DFT results

With r2SCAN+rVV10, we obtain for monoclinic Sr₂GeTe₂S₂ in P2₁/m, no. 11 a volume of 28.7 Å³/atom.
With r2SCAN meta-GGA, we obtain for tetragonal Cu₂ZnSnS₄ (copper zinc tin sulfide) in P4̄2c, no. 112 a volume of 19.8 Å³/atom. Experimentally, Cu2ZnSnS4 (I-4) has a volume of 20.02 Å³/atom (293 K, diffraction).
Calculations on orthorhombic Lu₃RuO₇ in Amm2, no. 38 with r2SCAN meta-GGA yield a volume of 12.2 Å³/atom.
Calculations on orthorhombic Na₃AgS₂ in Ibam, no. 72 with r2SCAN meta-GGA yield a volume of 23.0 Å³/atom. In experiments on it, the volume is 23.06 Å³/atom (diffraction).
With r2SCAN meta-GGA, we obtain for orthorhombic BaAl₄O₇ in Pmn2₁, no. 31 a volume of 13.5 Å³/atom.
Calculations on orthorhombic ZnBeTe₂ in Pmn2₁, no. 31 with r2SCAN+rVV10 yield a volume of 25.2 Å³/atom.
Calculations on triclinic Ca₃CoRhO₆ in P1̄, no. 2 with r2SCAN+U yield a volume of 11.9 Å³/atom.
Calculations on RbLiZn2O3 in P42/mnm with r2SCAN meta-GGA yield a volume of 13.0 Å³/atom. In the lab, it shows a volume of 13.08 Å³/atom (diffraction).
Calculations on alpha-aluminium hydride with r2SCAN meta-GGA yield a volume of 8.3 Å³/atom. As measured, AlH3 (Pnnm) has a volume of 9.52 Å³/atom (293 K, diffraction).
With r2SCAN+rVV10, we obtain for tetragonal Ag₂CuAsSe₄ in I4̄, no. 82 a volume of 23.9 Å³/atom.
Calculations on tetragonal GaTiTaO₆ in P4₂nm, no. 102 with r2SCAN meta-GGA yield a volume of 10.7 Å³/atom.
With r2SCAN meta-GGA, we obtain for orthorhombic Sr₄(CN₂)N₂ in Pnma, no. 62 a volume of 18.8 Å³/atom. As measured, it has a volume of 18.72 Å³/atom (150 K, diffraction).
With r2SCAN+rVV10, we obtain for tetragonal SrAl₂Te₄ in P4/nbm, no. 125 a volume of 33.0 Å³/atom.
Calculations on CuWO4 in P-1 with r2SCAN meta-GGA yield a volume of 12.2 Å³/atom. In the lab, it shows a volume of 11.02 Å³/atom (diffraction).
Calculations on tetragonal ZrTiAs in I4/mmm, no. 139 with r2SCAN meta-GGA yield a volume of 17.7 Å³/atom.
Calculations on In2ZrBr6 in P4/mnc with r2SCAN+rVV10 yield a volume of 31.4 Å³/atom.